DFT results

Within DFT-r2SCAN, a neutral Fe vacancy in rhombohedral BiFeO3 (R3c) (30-atom cell) is found to have a calculated occupied-unoccupied gap of 0.000 eV. Within PBE0@PBE, the (11-20) surface of PbSnSTe (R3m) (4.4 Å film) is found to have a calculated direct band gap of 2.575 eV. Within HSE06@PBE, the wurtzite cadmium(II) telluride(11-20) surface (P6_3mc) (11.7-Å-thick slab) is found to have a VBM depth below vacuum of 5.8 eV. Experiment gives CdTe (phase not stated) an ionisation energy of 5.78 eV (p-type, quoted as hole affinity). the TaMoN(100) surface (P4/nmm) (6.2-Å-thick slab) was studied in DFT-PBE, where its E_vac − E_F equals 3.8 eV. Within DFT-PBEsol, Si4C3Sn (P3m1) is found to have a volumetric mass density of 4.021 g/cm3, a mean NN distance of 1.953 Å, an a of 3.342 Å, a unit-cell parameter c of 11.40 Å and an average distance from C to its 4 nearest neighbors of 2.027 Å. BaCaTi2O6 (P4/mmm) was studied in DFT-PBE, where its mean atomic volume equals 12 Å³ per atom. calcite-type AlBO3 (R-3c) was studied in LAK, where its ΔE_f equals -3.0 eV atom⁻¹. A sheet of SnGeSe2 (Pmc21) (2 layers) was studied in PBE0@PBE, where its calculated direct band gap equals 2.136 eV. the delta-titanium mononitride(001) surface (14.7-Å-thick slab) was studied in DFT-PBEsol, where its mean NN distance equals 2.066 Å, its film thickness t from the outermost nuclear positions equals 12.73 Å and its shortest interatomic distance equals 1.981 Å. Within DFT-r2SCAN, a sheet of RhAsI (P3m1) (number of layers: 1) (remark: doubtful) is found to have an E_vac − E_F of 4.8 eV. Ba3SrS4 (Pm-3m) was studied in rSCAN, where its calculated width of the largest electronic gap close to E_F equals 2.558 eV and its calculated occupied-unoccupied gap equals 2.558 eV. P at the Si position (P_Si) (site 5 of 9) in GeSi3 (P3m1) (1-in-27 replacement) was studied in MACE-MPA-0 (machine-learned potential), where its substitution energy E_sub equals -0.1 eV. Within DFT-PBE, PtGa (P2_13) (remark: doubtful: it includes the strain energy of another functional's geometry) is found to have a ΔE_f of -0.6 eV atom⁻¹. In the lab, it shows a formation enthalpy of -114.6 kJ/mol (298 K, direct synthesis calorimetry). Cr substituting for Mo (next to 3 S and 3 Se) in Mo2S3Se (P3m1) (12.5% Cr) was studied in rev-vdW-DF2 (remark: doubtful), where its calculated width of the largest electronic gap close to E_F equals 0.693 eV and its calculated occupied-unoccupied gap equals 0.693 eV. Experimentally, Mo2S3Se (alloy, P63/mmc) has an optical gap of 1.79 eV (1 layer, photoluminescence). Within DFT (LDA), the (11-20) surface of In2PAs (R-3m) (7.8 Å film) is found to have a DOS near E_F (about ±0.2 eV) of 0.436 states/eV per atom. MnP-type PdSi (Pnma) was studied in DFT-PBEsol, where its ΔE_f equals -0.6 eV atom⁻¹. Experiment gives it a formation enthalpy of -57.7 kJ/mol (298 K).